Calculated properties

r2SCAN+D3(BJ) predicts that Ti2TaS5Se (space group P3m1) has a lowest optical phonon at the zone centre (negative if imaginary) of 27.09 cm⁻¹. PBEsol gives ZnMgSe₂ (space group Pmn2₁) a hole mass (harmonic mean over directions) of 0.401 m_e, a shear modulus (Hill average) of 16.00 GPa, a Young's modulus (Hill average) of 40.43 GPa, a highest zone-centre vibration of the computed cell of 309.6 cm⁻¹, an energy of mixing from MgSe and ZnSe in the P42/mnm structure of 12.73 meV/atom and a longitudinal speed of sound in a polycrystal of 3.463 km/s. OFR2 gives Ag5In (space group P4/mmm) a formation energy of 0.01 eV per atom. PET-OMat-S (machine-learned potential) predicts that NbTiGeSi3 (space group C2) has a formation energy of -0.49 eV per atom. LDA gives MgCaSi (space group P4/nmm) (remark: without LO-TO splitting) a highest zone-center phonon of 319 cm⁻¹. PBEsol gives Nb2Ru5Ir (space group Amm2) a density of states within about 0.2 eV of the Fermi level of 1.294 states/eV per atom, a shear modulus (Hill average) of 128.1 GPa, a Young's modulus (Hill average) of 336.8 GPa, a Poisson's ratio (Hill average) of 0.314, a longitudinal speed of sound in a polycrystal of 6.081 km/s and a transverse speed of sound in a polycrystal of 3.167 km/s. rSCAN gives GaPd₅Se (space group P4/mmm) a density of states within about 0.2 eV of the Fermi level of 0.496 states/eV per atom. CHGNet 0.3.0 (machine-learned potential) predicts that Cs2NaRhF6 (space group Fm-3m) (+3% biaxial strain in the (001) plane) has an energy relative to the unstrained cell of 3.878 meV/atom and a mean in-plane stress, positive in tension of 1.112 GPa. HSE06 gives Cd₄PbSe₅ (space group I-4) a volume of 31.0 Å³ per atom. PBEsol gives YLaKRbO₄ (space group P2/m) a bulk modulus of 79 GPa. N12 predicts that Hg₃Cd₃Se₅Te (space group P3m1) (biaxially strained by -1% in the (10-10) plane) has a volume of 29.7 Å³ per atom. PBEsol predicts that Rb₂As₂Cl₃F₅ (space group P1) has a density of 2.809 g/cm³, a mean distance to the nearest neighbour of 2.153 Å, a lattice constant a of 5.115 Å, a lattice constant b of 7.691 Å and a mean distance from Cl to its nearest neighbour of 2.482 Å. mBEEF gives CaBa₃Te₄ (space group Cmmm) (biaxially strained by -2% in the (001) plane) a volume of 40.7 Å³ per atom. SevenNet-l3i5 (machine-learned potential) gives Al₃CoRu₂ (space group Cmmm) a lowest optical phonon at the zone centre (negative if imaginary) of 115.7 cm⁻¹. HSE06+D3(BJ) predicts that 1T-VSe₂ (+2% [0001] uniaxial strain, lateral dimensions fixed) has a density of states within about 0.2 eV of the Fermi level of 0.204 states/eV per atom, a spin polarisation near the Fermi level of 76.67 %, a largest spin moment on one atom of 1.284 μB, an energy relative to the unstrained cell of 1.346 meV/atom and a uniaxial stress, positive in tension of 1.031 GPa. PBEsol predicts that MnRb₂GeS₄ (space group I-42m) has a bulk modulus of 27 GPa. r²SCAN predicts that Fe₂LiSi (space group Fm-3m) has a magnetic moment of 1.37 μB per atom. PBEsol gives Ga₃V₂Ti (space group Cmmm) a lowest optical phonon at the zone centre (negative if imaginary) of 172.8 cm⁻¹. r²SCAN predicts that Zn₃S₂Te (space group R3m) has a formation energy of -0.78 eV per atom. r²SCAN predicts that Ruddlesden-Popper Ba2SnO4 (space group I4/mmm) (+1.5% uniaxial strain along [100]) has a theoretical smallest direct gap of 3.718 eV. LC-ωPBE gives ZnCdMg₂Se₄ (space group I-42m) a theoretical smallest direct gap of 7.360 eV. PET-OMAD-S (machine-learned potential) predicts that Sn₃RhLa (space group I4mm) (remark: without LO-TO splitting) has a highest zone-center phonon of 235 cm⁻¹. MACE-MPA-0 (machine-learned potential) gives LiCdAlTe3 (space group Cm) a formation energy of -0.65 eV per atom. r²SCAN predicts that AlPd₂La (space group Pmmn) has a formation energy of -0.90 eV per atom. PET-OMAD-S+D3(BJ) (machine-learned potential) gives MgLiVO4 (space group Cmcm) (at 5 GPa) (remark: without LO-TO splitting) a highest zone-center phonon of 928 cm⁻¹. r²SCAN predicts that Be2Mg2STe3 (space group Pmm2) has a theoretical smallest direct gap of 2.071 eV. HSE06 predicts that Al₂B (space group P-3m1) has a lowest optical phonon at the zone centre (negative if imaginary) of 98.75 cm⁻¹. CAM-B3LYP gives SrH₂SeS (space group P3m1) (remark: doubtful: it includes the strain energy of another functional's geometry) an energy of mixing from SrH2S2 and SrH2Se2 in the P-3m1 structure of 2.306 meV/atom. PBEsol gives delafossite CuYO₂ (space group R-3m) (ε_[11-20] = -1%, uniaxial) a static dielectric constant of 11.0. PET-OMat-S (machine-learned potential) predicts that AlCuPd₂ (space group I4/mmm) has a lowest optical phonon at the zone centre (negative if imaginary) of 112.4 cm⁻¹. PBEsol predicts that SnZnHf₄N₂ (space group P-6m2) has a lattice constant a of 3.223 Å, a lattice constant c of 14.02 Å, a density of 12.20 g/cm³ and a mean distance to the nearest neighbour of 2.404 Å. TM gives α-MgH2 (space group P42/mnm) (at 4.5 GPa) a volume of 9.1 Å³ per atom. In the lab, MgH2 (P42/mnm) at ambient pressure shows a volume of 10.27 Å³/atom (diffraction).